Calculated properties

PET-OMAD-S (machine-learned potential) gives B19 PtNb a mean atomic volume of 15.9 Å^3/atom.

r2SCAN-L gives Ag4SnBi (F-43m) a mean atomic volume of 21.7 Å^3/atom.

r²SCAN predicts that Ta<sub>2</sub>Nb<sub>2</sub>Pt intermetallic (Cm, No. 8) (ε_[010] = +1.2%, uniaxial) has a mean atomic volume of 17.4 Å^3/atom.

GGA-PBEsol predicts that HgZn3S4 (R3m) has a mean atomic volume of 20.6 Å^3/atom.

HSE predicts that the cesium neodymium oxide CsNdO<sub>2</sub> (R-3m, No. 166) (under an applied pressure of 8 GPa) has a mean atomic volume of 18.3 Å^3/atom. In experiments on CsNdO2 (P63/mmc) at ambient pressure, the volume is 20.03 Å³/atom (diffraction).

HSEsol predicts that the vanadium molybdenum silicide V<sub>2</sub>MoSi (Ama2, No. 40) has a mean atomic volume of 12.9 Å^3/atom.

HSE gives Mg<sub>2</sub>SeTe (R3m, No. 160) ((0001)-plane biaxial strain: -2.4%) a mean atomic volume of 28.9 Å^3/atom.

HSE12s+SOC gives BaPtZnIn intermetallic (R3m, No. 160) (ε_[0001] = -0.75%, uniaxial) a mean atomic volume of 26.8 Å^3/atom.

r²SCAN predicts that InRb<sub>5</sub>C<sub>2</sub>O<sub>6</sub>F<sub>2</sub> (Pm, No. 6) has a mean atomic volume of 18.8 Å^3/atom.

HSEsol gives GeSi<sub>9</sub>C<sub>2</sub> (Pmm2, No. 25) a mean atomic volume of 16.2 Å^3/atom.

LDA+U predicts that Zn<sub>4</sub>SeTe<sub>3</sub> (Pmm2, No. 25) has a mean atomic volume of 25.3 Å^3/atom.

WC predicts that Ga<sub>3</sub>InP<sub>2</sub>As<sub>2</sub> (P3m1, No. 156) (under an applied pressure of 4 GPa) has a mean atomic volume of 21.9 Å^3/atom.

PET-OMat-S (machine-learned potential) gives the potassium copper carbide KCuC<sub>2</sub> (P4<sub>2</sub>/mmc, No. 131) a mean atomic volume of 23.4 Å^3/atom. Experiment gives it a volume of 22.92 Å³/atom (diffraction).

PET-OMAD-S (machine-learned potential) gives Al<sub>2</sub>Ga<sub>2</sub>P<sub>2</sub>BiSb (Pmm2, No. 25) a mean atomic volume of 24.8 Å^3/atom.

BEEF-vdW gives EuAgSeF (P4/nmm) a mean atomic volume of 20.9 Å^3/atom. In the lab, it shows a volume of 19.89 Å³/atom (293 K, diffraction).

r²SCAN predicts that the rubidium sodium zinc arsenide RbNaZn<sub>2</sub>As<sub>2</sub> (P-3m1, No. 164) has a mean atomic volume of 24.8 Å^3/atom.

r2SCAN+D4+SOC gives Sb<sub>3</sub>GaP<sub>4</sub> (P3m1, No. 156) a mean atomic volume of 29.6 Å^3/atom.

GGA-PBEsol gives Ir2CuAl4 (R-3m) a mean atomic volume of 14.6 Å^3/atom.

optB88-vdW predicts that the zinc cadmium telluride ZnCdTe<sub>2</sub> (P-4m2, No. 115) (superlattice, 1/1 stacking) has a mean atomic volume of 32.1 Å^3/atom.

MS-PBEl predicts that Ge (Cmcm, No. 63) has a mean atomic volume of 19.0 Å^3/atom. As measured, Ge (Fd-3m) has a volume of 22.63 Å³/atom (298 K, diffraction).

GGA-PBEsol predicts that TaW2B6 (R-3m) has a mean atomic volume of 8.8 Å^3/atom.

PET-OMat-S (machine-learned potential) gives Mg2CdZn3Te6 (P3m1) (+1.6% biaxial strain in the (0001) plane) a mean atomic volume of 33.0 Å^3/atom.

rVV10 predicts that TaVCSe<sub>2</sub> (P3m1, No. 156) has a mean atomic volume of 16.7 Å^3/atom.

r2SCAN-L predicts that Pb<sub>2</sub>SSe (I4<sub>1</sub>/amd, No. 141) (under an applied pressure of 2 GPa) has a mean atomic volume of 27.3 Å^3/atom.